low cristobalite (silica) / non-SCC DFTB (tight binding) / atomic volume 14 Å³/atom; vs measured: volume 14.40 Å³/atom (338 K, diffraction)
Mg3Cd4HgSe8 (Pm) / SevenNet-0 (machine-learned potential) / lowest optical phonon frequency at Γ (imaginary shown as negative) 22.98 cm^-1
TaWCrP3 (P3m1) / r²SCAN / density of states within about 0.2 eV of the Fermi energy 0.526 states/eV per atom
ruthenium monosilicide (P63/mmc), initial structure: wurtzite / PBEsol / energy per atom referenced to the P213 structure 697.7 meV/atom
silver(II) fluoride (P42/mnm) / revPBE (remark: doubtful: it includes the strain energy of another functional's geometry) / enthalpy of formation -1.0 eV per atom; vs measured: AgF2 (Pbca): formation enthalpy -370 kJ/mol (298 K)
α-calcium fluoride / r²SCAN / calculated smallest direct gap 8.293 eV; vs measured: smallest direct gap 12.1 eV (far-UV reflectance)
bismuth (P4/nmm), 0.5 GPa / PBEsol / density of states within about 0.2 eV of the Fermi energy 0.556 states/eV per atom
Co3NiV8 (Pm-3m) / revPBE / density of states within about 0.4 eV of the Fermi energy 1.558 states/eV per atom
4H-silicon carbide, biaxially strained by +0.75% in the (0001) plane / PBE / a-axis lattice constant 3.117 Å / unit cell dimension c 10.11 Å / theoretical density 3.129 g/cc / average nearest-neighbor distance ⟨dNN⟩ 1.903 Å / distance from silicon to the closest atom in its first coordination shell 1.900 Å / longest Si–X distance (X = first-shell neighbor) 1.906 Å; vs measured: unstrained SiC (4H, P63mc): a = 3.073, c = 10.05 Å, density 3.208 g/cm³ (288 K)
spinel zirconium(IV) nitride / PBEsol (remark: doubtful) / low-frequency dielectric constant 110; vs measured: Zr3N4 (amorphous): static permittivity 36 (film, grown by atomic layer deposition)
monoclinic Cu6Sn5, +2% (001) biaxial strain, out-of-plane dimension fixed / PBEsol / average nearest-neighbor distance ⟨dNN⟩ 2.614 Å / distance from tin to the closest atom in its first coordination shell 2.650 Å / longest Sn–X distance (X = first-shell neighbor) 2.861 Å
Ba3W2O8 (R-3m), on the lattice of Ba3Cr2O8 / r²SCAN (remark: doubtful) / density of states within about 0.4 eV of the Fermi energy 0.586 states/eV per atom
Zn3S2Se (P3m1), -2.4% biaxial strain in the (11-20) plane / GLLB-SC / electron effective mass m* 0.17 m_e
CoMn3Te4 (P-3m1) / PBE (remark: not the ground state) / net magnetic moment μ 1.6 Bohr magnetons per atom
matlockite-type SrFBr, -3% [110] uniaxial strain / PBE+D3(BJ) (remark: doubtful) / orientationally averaged effective hole mass (harmonic average) 4.304 m_e
antiperovskite Fe3ZnC, biaxially strained by +0.8% in the (001) plane / PBEsol / net magnetic moment μ 0.8 Bohr magnetons per atom
Ti2TaWCo8 (R3m) / SevenNet-0 (machine-learned potential) / C44 54.16 GPa
CuIn2 (Amm2), 2 GPa / PET-OMAD-S (machine-learned potential) / atomic volume 21 Å³/atom
Pb3ZrTi2O9 (Cmmm) / MACE-MPA-0 (machine-learned potential) (remark: without LO-TO splitting) / highest phonon wavenumber at q = 0 (without LO–TO splitting) 797 cm^-1
Pb2ZrGeN4 (Cm), -3% biaxial strain in the (100) plane, other dimensions held / HSE06@PBE / calculated band gap 2.2 eV
Ta3NbC4 (P2/c) / AM05 / atomic volume 11 Å³/atom
CdZnSeTe (R3m), fixed PbZnSeTe cell / PBEsol / calculated band gap 0.0 eV
Ga2AlPAs2 (P3m1), +2.4% [0001] uniaxial strain / MACE-MPA-0 (machine-learned potential) / atomic volume 23 Å³/atom
Zn3Al2Ge3N8 (Cmm2), 2.5 GPa / PBEsol / atomic volume 11 Å³/atom
Ba2Hf2N3H3 (P-4m2), on the lattice of Ba2Hf2N3F3 / HSE06@PBE / calculated smallest direct gap 2.915 eV
La2FeAlO6 (P4/mmm) / r²SCAN (remark: doubtful) / highest spin magnetic moment among all atomic sites 3.716 Bohr magnetons
Sb2AlAs3 (P3m1) / PBE / atomic volume 32 Å³/atom
TaMoCSi (R3m) / r²SCAN / atomic volume 14 Å³/atom
SnSi3Ge4 (P3m1), +1% biaxial strain in the (11-20) plane / PBEsol / a-axis lattice constant 4.036 Å / unit cell dimension c 13.33 Å / theoretical density 4.392 g/cc / average nearest-neighbor distance ⟨dNN⟩ 2.440 Å / distance from tin to the closest atom in its first coordination shell 2.529 Å / longest Sn–X distance (X = first-shell neighbor) 2.603 Å
Na3BrI2 (P-3m1), biaxially strained by +1% in the (0001) plane / PBEsol / calculated smallest direct gap 3.367 eV
Ge3C (P-4m2) / PBE / bulk modulus B 92 GPa
NbMn (R-3m), strained +1.5% in shear between [1-100] and [0001] / PBE / average nearest-neighbor distance ⟨dNN⟩ 2.579 Å / distance from manganese to the closest atom in its first coordination shell 2.579 Å / longest Mn–X distance (X = first-shell neighbor) 2.608 Å